DFT results

Within CHGNet 0.3.0 (machine-learned potential), CoNi2Sn6 in I4/mmm, no. 139 (-0.8% biaxial strain in the (001) plane) is found to have an energy relative to the unstrained cell of 0.547 meV/atom and a mean in-plane stress, positive in tension of -0.519 GPa.
Within PBE0@PBE, zinc-blende SiSn is found to have a calculated band gap of 1.7 eV.
anatase titanium dioxide in I41/amd, no. 141 (+1% uniaxial strain along [110], other dimensions held) was studied in GW (G0W0@PBEsol), where its calculated band gap equals 3.6 eV. As measured, unstrained TiO2 (anatase, I41/amd) has a band gap of 3.2 eV.
SnGePb6 in P-42m, no. 111 was studied in PET-OMat-S (machine-learned potential) (remark: without LO-TO splitting), where its top optical phonon equals 158 cm-1.
Within PW91, ZrNbSi2 in Pmm2, no. 25 (on the lattice of TiNbSi2) is found to have a calculated band gap of 0.0 eV.
Within WC, B2 AuZn is found to have a volume of 15 Å³/atom. When it is measured, the volume is 15.58 Å³/atom (diffraction).
Si3Sn in P-4m2 (+0.8% biaxial strain in the (001) plane) was studied in MACE-MPA-0 (machine-learned potential), where its volume equals 24 Å³/atom.
lead metaantimonate in R-3m, no. 166 (at 3 GPa) was studied in DFT (PBE), where its mean electron mass equals 2.71 m_e.